DFT results

Compound & Symmetry & Case & Theory & Remark & Result & observed \\
\hline
CdMgS$_{2}$ & Amm2 & - & HSE06 hybrid DFT & - & computed band gap 2.90 eV & - \\
Ta2IrNi8 & C2/m & - & DFT (PBEsol) & - & elastic Debye temperature 396.5 K & - \\
HgZnSi$_{2}$P$_{4}$ & I-4 & - & SOGGA11 & - & hole mass (harmonic mean over directions) 0.267 m_e & - \\
CsCl-type RuV & - & - & PET-OMat-S (machine-learned potential) & - & volume 13.6 Å³/atom & volume = 13.37 Å³/atom (diffraction) \\
C$_{2}$H$_{6}$Hg & P2$_{1}$/c & - & r2SCAN+D3(BJ) & - & formation energy -0.06 eV/atom & - \\
In$_{7}$N$_{3}$As$_{3}$Sb & Imm2 & - & DFT-LDA & - & computed band gap 0.00 eV & - \\
Pt$_{3}$ScGe & P4mm & - & r2SCAN+rVV10 & - & formation energy -0.88 eV/atom & - \\
ilmenite-type ZnSiO$_{3}$ & R-3 & -1% (10-10) biaxial strain & r2SCAN meta-GGA & doubtful & hole mass (harmonic mean over directions) 1.997 m_e & - \\
Sr$_{3}$Ga$_{3}$Ge$_{2}$TaO$_{14}$ & P321 & - & TM & doubtful: it includes the strain energy of another functional's geometry & formation energy -2.45 eV/atom & - \\
CsMg$_{4}$SbBi$_{2}$ & P4/mmm & - & HSE06 hybrid DFT & - & lattice constant a 4.782 Å; lattice constant c 11.62 Å; density 4.811 g/cm³; mean distance to the nearest neighbour 3.058 Å & - \\
AlCr$_{2}$TiC$_{2}$ & P6$_{3}$/mmc & - & PET-OMat-S (machine-learned potential) & - & volume 11.0 Å³/atom & - \\
MnCd$_{3}$S$_{3}$Se & Amm2 & - & DFT (PBEsol) & - & longest distance from S to its first shell of neighbours 2.546 Å & - \\
Ga$_{2}$Ba$_{3}$Ge$_{2}$ & Immm & -1.2% (001) biaxial strain & r2SCAN meta-GGA & - & density of states within about 0.2 eV of the Fermi level 0.356 states/eV per atom; energy relative to the unstrained cell 2.543 meV/atom; mean in-plane stress, positive in tension -1.004 GPa & - \\
MoMn & P4/nmm & - & DFT (PBEsol) & not the ground state & volume 13.2 Å³/atom & - \\
CuFeBr2I2 & P1 & +1% biaxial strain in the (010) plane & HSE06 hybrid DFT & - & lattice constant a 6.373 Å; lattice constant b 6.331 Å; lattice constant c 7.021 Å; density 3.938 g/cm³; mean distance to the nearest neighbour 2.452 Å; shortest distance from Br to its first shell of neighbours 2.363 Å & - \\
Ga2Al3AsSb4 & Cm & +2% uniaxial strain along [010] & r2SCAN meta-GGA & - & volume 28.2 Å³/atom & - \\
Zn3STe2 & C222 & -0.75% biaxial strain in the (001) plane & MACE-MPA-0 (machine-learned potential) & - & volume 23.5 Å³/atom & - \\
SnLi$_{8}$ & I4/mmm & - & HSE06 hybrid DFT & - & computed band gap 0.00 eV & - \\
RuN$_{3}$O$_{3}$Br & P6$_{3}$mc & - & rVV10 & - & elastic constant C11 20.22 GPa; elastic constant C12 7.77 GPa; elastic constant C13 6.95 GPa; elastic constant C33 26.51 GPa; elastic constant C44 0.10 GPa & - \\
Pd$_{8}$NbTi & P4/m & 6 GPa & HSE06 hybrid DFT & - & density of states within about 0.2 eV of the Fermi level 0.607 states/eV per atom & - \\
ZrO$_{2}$ & C2/m & - & HSE06@PBE & - & computed smallest direct gap 6.660 eV & ZrO2 (monoclinic, P21/c): smallest direct gap = 5.3 eV (electron energy loss spectroscopy) \\
MgRb$_{2}$Cl$_{2}$Br$_{2}$ & I4/mmm & - & SevenNet-l3i5 (machine-learned potential) & - & volume 32.0 Å³/atom & - \\
Ga$_{2}$SrAs$_{2}$ & P6$_{3}$/mmc & constrained to the SrGa$_{2}$P$_{2}$ lattice & PET-OMat-S (machine-learned potential) & - & bulk modulus 76 GPa & - \\
MnCa$_{2}$SbO$_{6}$ & C2/m & [001], [010] shear strain component = +2.4% & HSE06 hybrid DFT & not the ground state & electron effective mass 1.36 m_e & - \\